Simulation summary

Compound  Space group  Case  experiment  Functional  Remark  Calculated lowest direct bandgap [eV]
β-Si3N4  P63/m  started as P63/m  Si3N4 (c (cubic), Fd-3m): band gap 4.8 eV  HSEsol  -  5.892
Ru4GeSi3  R3  +3.6% biaxial strain in the (11-20) plane, other dimensions held  -  r²SCAN0  doubtful: the step to a band edge, which was taken from another method's bands, may not hold here  1.431
trigonal W2S3Se  P3m1  -  -  PBEsol0  -  2.528
zinc-blende SnC  F-43m  -  -  SCAN  -  0.929
monoclinic CuInW2O8 (copper indium tungsten oxide)  P2  -1% uniaxial strain along [001]  -  PBEsol  -  0.744
cristobalite-like BPO4  -  +1.6% biaxial strain in the (001) plane  -  GW (G0W0@PBE)  -  10.53
tetragonal Sr3HfTi2O9 (strontium hafnium titanium oxide)  P4/mmm  at 2.5 GPa  -  vdW-DF  -  2.182
tetragonal YNbO4 (yttrium niobium oxide)  P-4m2  -  YNbO4 (monoclinic fergusonite, C2/c): band gap 4.56 eV (powder, 300 K, diffuse reflectance)  HSEsol  -  3.458
orthorhombic HfGeSi2O8  Imm2  -  -  AM05  -  2.512
tetragonal W3MoSe12 (tungsten molybdenum selenide)  P4  at 2 GPa  -  PBE+D3(BJ)  -  0.373
monoclinic TaVMoO8 (tantalum vanadium molybdenum oxide)  Cm  +2% uniaxial strain along [001]  -  r²SCAN+rVV10  -  1.843
monoclinic Sc2InAl3Cd3O12  Cm  on the lattice of Sc2InAl3Mg3O12  -  PBEsol  -  2.360
K2TaSbO6  Fm-3m  -  -  r²SCAN  -  2.774
orthorhombic Ba3HfZr2O9 (barium hafnium zirconium oxide)  Cmmm  on the lattice of Pb3HfZr2O9  -  PBE  -  3.531
tetragonal Ba2BiTaO6 (barium bismuth tantalum oxide)  I4/m  +2.4% uniaxial strain along [001], other dimensions held  Ba2BiTaO6 (R-3): band gap 3.2 eV (film, 40 nm, optical absorption)  r²SCAN  -  3.106
phenacite-type Ge3N4  -  +2% biaxial strain in the (0001) plane  -  PBE  -  1.340
monoclinic Sc2HfSiO7  Cm  -  -  LDA  -  4.631
galena (PbS)  Fm-3m  -  smallest direct gap 0.41 eV (rocksalt, 300 K, direct)  LDA (VWN)+SOC  doubtful: the gap is so narrow that the bands may be crossed or inverted  0.116
trigonal MgZn3S2Se2  P3m1  -  -  GLLB-SC  -  3.140
BaPbCl6  R-3m  -  -  PBEsol  -  0.392
cubic GaN  -  +2% biaxial strain in the (001) plane  unstrained GaN (zincblende, F-43m): band gap 3.3 eV (0 K, direct)  GW (G0W0@LDA)  -  2.764
4H-SiC  P63mc  started as P63mc  SiC (3C, F-43m): smallest direct gap 6.0 eV (298 K)  PBE+D3  -  3.346
LiSbO2  R-3m  -  -  r²SCAN  -  1.450
Al3P2As  P3m1  -  -  GW (G0W0@PBE)  -  3.153